Simulation summary

With r2SCAN+rVV10, we obtain for monoclinic Mg2HfAs (space group Pm) a V/N of 21.2 Å^3/atom.
With DFT-r2SCAN, we obtain for monoclinic BaCaPtAs2 (space group C2/m) a V/N of 25.9 Å^3/atom.
Calculations on M-YNbO4 with DFT-r2SCAN yield a V/N of 12.3 Å^3/atom. When YNbO4 (C2/c) is measured, the volume is 12.22 Å³/atom (diffraction).
With DFT-r2SCAN, we obtain for monoclinic BaCrHfO6 (space group P2_1) a V/N of 14.7 Å^3/atom.
Calculations on monoclinic Si3O4 (space group C2) with DFT-r2SCAN yield a V/N of 13.9 Å^3/atom.
Calculations on BaAl2ZrO6 (space group P-1) with DFT-r2SCAN yield a V/N of 13.5 Å^3/atom.
Calculations on monoclinic Ti4C (space group C2/m) with DFT-r2SCAN yield a V/N of 15.1 Å^3/atom.
Calculations on monoclinic Ni5Fe6TiO16 (space group P2/m) with DFT-r2SCAN yield a V/N of 10.2 Å^3/atom.
With DFT-r2SCAN, we obtain for cubic Nb7Ge (space group F4_132) a V/N of 17.7 Å^3/atom.
Calculations on monoclinic Mg3FeInN4 (space group P2_1/c) with DFT-r2SCAN yield a V/N of 12.3 Å^3/atom.
Calculations on Fe2Ta4O13 (space group C2/c) with DFT-r2SCAN yield a V/N of 12.3 Å^3/atom.
With DFT-r2SCAN, we obtain for rhombohedral YZn4Ge2 (space group R-3m) a V/N of 17.5 Å^3/atom.